First-principles data

Compound, Space group, System, Theory, Remark, Calculated band gap [eV], experimental value
hexagonal vanadium disilicide, -, (11-20) plane strained biaxially by +1%, DFT-HSE06, -, 0.00, "unstrained VSi2 (P6222): band gap 0 eV (a metal, no gap)"
Rb2NaAuO, P4/mmm, on the lattice of K2NaAuO, DFT-HSE06, -, 1.44, -
Mg2CdZnSe4, No. 121, -, DFT-HSE06, -, 2.65, -
HfSi2C3, No. 25, -, TPSSh, -, 0.83, -
Rb3Na2I5, No. 71, -, DFT-HSE06, -, 4.36, -
Ni3In2Ge, P6/mmm, -0.8% biaxial strain in the (11-20) plane, DFT-r2SCAN, -, 0.00, -
LiNbO3-type zinc metatitanate, -, -, optB88-vdW, -, 2.93, ZnTiO3 (R-3): band gap 3.06 eV
MgB2GeN4, No. 121, "ε_[100] = -1.2%, uniaxial", HISS, -, 5.12, -
Mg2HgZn2O5, No. 160, -, DFT-r2SCAN, -, 0.31, -
Sr2SeTe, R3m, -, TPSSh, -, 2.47, -
1T-vanadium disulfide, No. 164, -, PBEsol+DMFT, -, 0.00, -
InBN2, No. 115, -, DFT-HSE06, -, 1.99, -
SiSn, Imm2, "-4.5% uniaxial strain along [001], other dimensions held", DFT-HSE06, -, 0.20, -
indium monoxide, No. 71, -, DFT-HSE06, -, 1.62, -
CuGaI4, No. 82, -, TPSSh, -, 2.48, -
GaAlS3, No. 9, "ε_[001] = +1.5%, uniaxial", DFT-r2SCAN, -, 2.71, -
corundum-type V2O3, R-3c, -, HSE03, doubtful, 0.81, "V2O3 (phase not stated): band gap 0.6 eV (approximate, insulating phase below about 150 K)"
In2AlBAs4, Amm2, at 4 GPa, DFT-PBEsol, -, 0.00, -
In2Ga3N5, Imm2, -, r2SCAN0, -, 2.58, "In2Ga3N5 (alloy, P63mc): band gap 2.05 eV (film, optical transmission)"
TaNb3Mo3Pt, No. 47, -, DFT-HSE06, -, 0.00, -
In2C3N6, C2/m, -, evGW0@r2SCAN, -, 2.62, -
Na2AlGaTe4, No. 121, -, DFT-HSE06, -, 1.42, -
Mg2Zn3S4Te, R3m, -, DFT-HSE06, -, 1.15, -
Ga4NP2As, No. 115, -, DFT-HSE06, -, 1.08, -